Calculated properties

Within DFT-PBEsol, tetragonal Pt2Cu5Ni intermetallic in I4/mmm, no. 139 (-1% biaxial strain in the (100) plane) (remark: without LO-TO splitting) is found to have a maximum zone-center phonon frequency (no LO-TO splitting) of 272 cm^-1. Within DFT (LDA), 2H delafossite AlCuO2 (+1.6% biaxial strain in the (10-10) plane) is found to have a volume per atom of 9.8 Å3/atom. As measured, unstrained AlCuO2 (P63/mmc) has a volume of 9.99 Å³/atom (diffraction). tetragonal BiCa4Te2Br in I4/mmm, no. 139 was studied in DFT-PBEsol (remark: doubtful), where its mean electronic dielectric constant ε∞ equals 7.675 and its direction-averaged n(0) equals 2.770. tetragonal Ta2Si3C4Ge in I-4m2, no. 119 was studied in DFT-PBEsol, where its volume per atom equals 13.5 Å3/atom. Si2MoVN4 in P3m1 was studied in MACE-MPA-0 (machine-learned potential), where its volume per atom equals 10.4 Å3/atom. Within DFT-HSE06, Cu3Ni3Sn2 in Fmmm (-3% biaxial strain in the (100) plane) is found to have a volume per atom of 13.0 Å3/atom. Within DFT-PBEsol, monoclinic Al3GaP3Sb in Cm, no. 8 (at 4 GPa) is found to have a frequency of the lowest Γ-point optical mode (negative values denote imaginary frequencies) of 44.02 cm^-1. Within DFT-r2SCAN, trigonal In2NP in P3m1, no. 156 (+0.75% biaxial strain in the (0001) plane) (remark: without LO-TO splitting) is found to have a maximum zone-center phonon frequency (no LO-TO splitting) of 539 cm^-1.